Simulation summary

LaNi2P2 [I4/mmm, #139]; r2SCAN; lattice parameter a: 3.991 Å; lattice constant c: 9.693 Å [expt.: a = 4.007, c = 9.632 Å (diffraction)]